First-principles data

## orthorhombic CoAg4 (Ibam, #72), -0.75% strain applied along the [100] axis
PET-OMat-S (machine-learned potential) results
strain energy per atom: 0.151 meV atom⁻¹
uniaxial normal stress (compression negative): -0.376 GPa

## CsRbK2Pt2Te4 (C2), +1% biaxial strain in the (010) plane
PBEsol results
theoretical direct gap E_g,dir: 1.217 eV

## monoclinic C6H6INO (P21, #4)
HSE06+D3(BJ) results
theoretical band gap E_g: 4.44 eV

## Sn4SiS4Se6 (P3m1)
PET-OMat-S+D3(BJ) (machine-learned potential) results
C44: 9.45 GPa
Poisson's ratio (Hill): 0.290

## rhombohedral Ti3La4O12 (R-3, #148)
r2SCAN results
cell parameter a: 5.565 Å
c: 26.20 Å
density: 6.317 g/cm^3
mean nearest-neighbour distance: 2.024 Å
shortest center-to-vertex distance in the Ti coordination polyhedron: 1.870 Å
first-shell Ti bond distance (max.): 2.097 Å
experimental value: a = 5.561, c = 26.24 Å (neutron powder diffraction refinement)

## tetragonal Ir2BaBAs (I4mm, #107), +1.8% [110]/[001] shear strain
sX-LDA results
D(E) averaged from about 0.2 eV below to about 0.2 eV above E_F: 0.252 states/eV per atom

## monoclinic Al2TeS4 (C2/m, #12), +1.5% [010]/[100] shear strain
r2SCAN+D3(BJ) results
conduction-band effective mass: 0.43 mₑ

## Ga5P2AsSb2 (I-4m2)
mTASK results
conduction-band effective mass: 0.10 mₑ

## Ta4IrZn3 (Pmmm)
PBEsol results
volume: 15.5 Å³ per atom

## TlHgNO3Cl2 (P63/mmc)
HSE06 results
theoretical band gap E_g: 4.56 eV

## tetragonal VSc2PO8 (I-4m2, #119)
HSE06 results
conduction-band effective mass: 1.53 mₑ

## monoclinic ZrHgCu2S2Te2 (C2, #5), -1.5% strain applied along the [001] axis
r2SCAN results
theoretical direct gap E_g,dir: 0.499 eV

## Y3RhPd2Ga3 (P-62m), on the lattice of Sc3RhPd2Ga3
r2SCAN results
mean nearest-neighbour distance: 2.671 Å
average Y-site bond length (13 nearest neighbors): 2.970 Å

## CaCoSb2 (P4/nmm), at 6 GPa
OFR2 results
D(E) averaged from about 0.2 eV below to about 0.2 eV above E_F: 0.506 states/eV per atom
spin polarization around the Fermi energy: 10.51 %
maximum site-projected spin moment: 0.590 μ_B

## Al7N2P5 (I-4m2), on the lattice of Ga7N2P5
PBEsol results
remark: doubtful
reciprocal of the direction-averaged inverse hole effective mass: 0.362 mₑ

## triclinic CsB3S5 (P1, #1), -3% strain applied along the [100] axis
r2SCAN results
volume: 23.5 Å³ per atom